Simulation summary

cubic LaSn (space group No. 221) / PBEsol / density of states within about 0.2 eV of the Fermi level: 1.447 states/eV per atom / mean Fermi velocity: 3.761 10⁵ m/s
tetragonal Al5NbPtRu5 (space group No. 119) / r2SCAN / volume: 14 Å³ per atom
orthorhombic Be2HgSeTe3Zn (space group No. 25) / r2SCAN / formation energy: -0.5 eV per atom
tetragonal CoNi2Sn (space group No. 123) / SevenNet-l3i5 (machine-learned potential) / formation energy: -0.1 eV per atom
tetragonal Cr7Pt (space group No. 139) / MACE-MPA-0 (machine-learned potential) / formation energy: 0.1 eV per atom
tetragonal Al2NiPt2Ru3 (space group No. 123), shear strain of +3.6% between the [001] and [110] directions / PET-MAD-S 1.6 (machine-learned potential) / energy relative to the unstrained cell: 8.976 meV/atom / shear stress: 5.958 GPa
monoclinic C9H3F2NO2S (space group No. 15) / HSE06+D3(BJ) / calculated smallest direct gap: 3.795 eV
hexagonal TeZn (space group No. 181), external pressure of 4 GPa / SevenNet-l3i5 (machine-learned potential) / volume: 25 Å³ per atom [lab value: TeZn (F-43m) at ambient pressure: volume 28.08 Å³/atom (diffraction)]
tetragonal Ni7V (space group No. 139) / PBEsol+DMFT / calculated band gap: 0.0 eV
orthorhombic AgS2Te (space group No. 31) / r²SCAN+D3(BJ)-ATM / volume: 24 Å³ per atom
orthorhombic NbO4V (space group No. 35), spiral magnetic structure, 120° turn angle / LDA / density of states within about 0.4 eV of the Fermi level: 0.642 states/eV per atom / largest spin moment on one atom: 1.108 μB / energy relative to the parallel start: 42.89 meV per V atom
CaSiP2O8 (space group C2/c), -3.6% uniaxial strain along [001] / PBEsol / energy relative to the unstrained cell: 6.468 meV/atom / uniaxial stress, positive in tension: -4.986 GPa
tetragonal HfO8Zr3 (space group No. 115) / r2SCAN / lattice constant a: 3.592 Å / lattice constant c: 10.43 Å / density: 7.160 g/cm³ / mean distance to the nearest neighbour: 2.070 Å
Ti2AlN (space group P63/mmc) / vdW-DF3-opt1 / density of states within about 0.2 eV of the Fermi level: 0.467 states/eV per atom
Gd4BiSbO4 (space group P4/mmm) / HSE06 / net magnetic moment: 2.8 μB per atom
half-Heusler TiNiGe (space group F-43m), +2.4% uniaxial strain along [111] / PBEsol / volume: 15 Å³ per atom
AgNi3Sn3 (space group Cm) / r2SCAN / formation energy: -0.1 eV per atom
monoclinic Al5MoRh2 (space group No. 8) / PBEsol / volume: 14 Å³ per atom
monoclinic Co2Ni5Ru2 (space group No. 12), with the lattice vectors of Fe2Co2Ni5 / PBEsol / net magnetic moment: 0.5 μB per atom
W2CrMn (space group Fm-3m), on the lattice of Nb2CrMn / r²SCAN+SOC / density of states within about 0.2 eV of the Fermi level: 0.765 states/eV per atom / largest spin moment on one atom: 2.527 μB / largest orbital moment on one atom, in size: 0.049 μB
monoclinic InSbTe2 (space group No. 12) / PET-MAD-S 1.6 (machine-learned potential) / lowest optical phonon at the zone centre (negative if imaginary): -27.72 cm⁻¹
C6H7N3O3 (space group P21/c), +1.6% biaxial strain in the (001) plane / rVV10 / volume: 9 Å³ per atom [lab value: unstrained C6H7N3O3 (P21/c): volume 9.12 Å³/atom (100 K, diffraction)]
tetragonal O2Se (space group No. 135), external pressure of 4.5 GPa / r²SCAN+D4 / median energy of the optical transitions: 7.302 eV
AgBC4N4 (space group P-43m), +0.8% biaxial strain in the (001) plane / PBEsol / volume: 18 Å³ per atom
tetragonal Al2Ba3O6 (space group No. 139) / TASK / mean electron effective mass: 0.99 electron masses
monoclinic NbPtSeSn2Te7 (space group No. 6), -2.25% [001] uniaxial strain / r2SCAN / density of states within about 0.4 eV of the Fermi level: 0.491 states/eV per atom
trigonal MgNb2O6 (space group No. 162) / r2SCAN / formation energy: -2.9 eV per atom [lab value: MgNb2O6 (Pbcn): formation enthalpy -2576 kJ/mol (powder, DSC heat of reaction of MgO with Nb2O5)]
Sr2IrO4 (space group I4/mmm), at 15 GPa / MACE-MPA-0 (machine-learned potential) / volume: 13 Å³ per atom [lab value: Sr2IrO4 (I41/acd) at ambient pressure: volume 13.89 Å³/atom (diffraction)]
rhombohedral Hg2MgPbTe4 (space group No. 160) / SOGGA / formation energy: -0.2 eV per atom
orthorhombic BrClH4Hg2N2 (space group No. 25) / HSE06 / lattice constant a: 4.506 Å / lattice constant b: 6.864 Å / lattice constant c: 5.320 Å / density: 5.536 g/cm³ / mean distance to the nearest neighbour: 1.526 Å / shortest distance from H to its first shell of neighbours: 1.022 Å
Ca2LaNbO6 (space group P21/c), +0.5% uniaxial strain along [001] / PBEsol (remark: doubtful) / hole mass (harmonic mean over directions): 3.362 m_e
rhombohedral AgAs2K5 (space group No. 166) / PBEsol / calculated band gap: 0.7 eV